DFT results

DFT-HSE06 predicts that rhombohedral Cu2Rh7Sr3 (R-3m) (at 5 GPa) has an average volume per atom of 17.1 Å3/atom.
DFT-r2SCAN gives trigonal TaMoTiSe6 (P3m1) an electronic density of states near the Fermi level (within about 0.2 eV) of 0.447 states/eV per atom.
DFT-r2SCAN gives Mn2Fe3Al3 (Pmmm) a ΔH_f of -0.23 eV/atom.
DFT-PBEsol gives tetragonal SnSi2 (I4/mmm) an average volume per atom of 18.8 Å3/atom.
DFT-PBEsol predicts that monoclinic GaAlNa2S4 (C2) has a lowest zone-centre optic mode frequency (negative when imaginary) of 92.16 cm⁻¹.
DFT-r2SCAN gives V5C4N (R-3m) a ΔH_f of -0.70 eV/atom.
GW (G0W0 from HSE06) gives triclinic C6H4F8N2O6 (P-1) (+0.8% biaxial strain in the (100) plane) a calculated energy band gap of 9.69 eV.
DFT-PBEsol predicts that monoclinic PbSnSr2O6 (C2/m) has an electron effective mass of 0.41 mₑ.
DFT-HSE06 predicts that rhombohedral manganese ditelluride (MnTe2) (R-3m) (-2.4% biaxial strain in the (0001) plane) has a calculated energy band gap of 0.00 eV.
rVV10 predicts that triclinic Sn6H16O4P2 (P-1) (+1.5% biaxial strain in the (100) plane) (remark: doubtful: it relaxed to a cell whose proportions differ from the given one's by over 8%) has a hole conductivity effective mass (directional harmonic mean) of 1.615 mₑ, a strain-induced change in total energy of 0.525 meV per atom and an average in-plane stress (tensile positive) of 0.402 GPa.
DFT-r2SCAN gives PtCu3Al6 (P3m1) an electronic density of states near the Fermi level (within about 0.2 eV) of 0.259 states/eV per atom.
DFT-r2SCAN predicts that KLu2NbO6 (P21/c) has an electron effective mass of 1.39 mₑ.
DFT-PBEsol gives tetragonal Bi2Ni9Mo (P4/mmm) a calculated energy band gap of 0.00 eV.
DFT-PBEsol predicts that monoclinic Ga7Ti3 (C2/m) has a ΔH_f of -0.46 eV/atom.
DFT-r2SCAN predicts that Sb2RuFeO6 (Cm) has a min. Ru–1NN distance of 2.022 Å and a first-shell Ru bond distance (max.) of 2.094 Å.
SevenNet-l3i5 (machine-learned potential) predicts that orthorhombic InCoSr (Pnma) (on the lattice of SrIrIn) has a bulk modulus B_0 of 39 GPa.
DFT-PBEsol predicts that tetragonal GaPt2Fe (P4/mmm) has a lowest zone-centre optic mode frequency (negative when imaginary) of 52.90 cm⁻¹.
r2SCAN+D3(BJ) gives rhombohedral dibismuth tritelluride (R-3m) an average volume per atom of 35.0 Å3/atom. In the lab, it shows a volume of 33.95 Å³/atom (diffraction).
DFT-r2SCAN gives cubic GaMnMo4Se8 (F-43m) (-3% biaxial strain in the (111) plane) a net magnetic moment μ of 0.29 Bohr magnetons per atom.
PBEsol+SOC predicts that monoclinic Cu5Co (P2/m) has a net magnetic moment μ of 0.21 Bohr magnetons per atom.
DFT-HSE06 predicts that trigonal Zn2Cr4CN (P-3m1) has an electronic density of states near the Fermi level (within about 0.2 eV) of 0.438 states/eV per atom.
rVV10 gives monoclinic C7H4Cl2O (P2_1) (-3% biaxial strain in the (001) plane) a strain-induced change in total energy of 1.104 meV per atom and an average in-plane stress (tensile positive) of -0.503 GPa.
EAM (force field) predicts that tetragonal Pd3Pt2Fe3 (P-4m2) (+4.5% biaxial strain in the (001) plane, other dimensions held) has a strain-induced change in total energy of 67.30 meV per atom and an average in-plane stress (tensile positive) of 15.94 GPa.
BLYP gives monoclinic Sn6Ni3CoY (Cm) an electronic density of states near the Fermi level (within about 0.4 eV) of 0.606 states/eV per atom.
DFT-PBEsol gives orthorhombic strontium hafnium selenide (SrHfSe3) (Amm2) (on the lattice of BaHfSe3) (remark: doubtful: the gap is so narrow that the bands may be crossed or inverted) a calculated energy band gap of 0.07 eV.
rVV10 gives C10H10Fe (P21/c) (at 1 GPa) (remark: doubtful) an electron effective mass of 4.54 mₑ.
BEEF-vdW gives hexagonal Li6AsSb (P-6m2) a ΔH_f of -0.65 eV/atom.
DFT-PBEsol predicts that tetragonal AgFe8 (I4/mmm) (-1.2% biaxial strain in the (001) plane) has an a-axis lattice constant of 8.465 Å, a lattice parameter c of 2.948 Å, a ρ_calc of 8.721 g/cm3, a mean NN distance of 2.401 Å, a min. Fe–1NN distance of 2.309 Å and a first-shell Fe bond distance (max.) of 2.975 Å.
DFT-HSE06 predicts that hexagonal CoAuO2 (P6_3/mmc) (-2.25% uniaxial strain along [0001], other dimensions held) has a calculated energy band gap of 1.37 eV.
MACE-MPA-0 (machine-learned potential) predicts that trigonal CrLaN2 (P3_121) has a bulk modulus B_0 of 141 GPa.
BEEF-vdW predicts that TiPbSe (P4/nmm) has a ΔH_f of -0.18 eV/atom.
DFT-HSE06 gives trigonal TiCaSeO6 (P312) a ΔH_f of -2.13 eV/atom.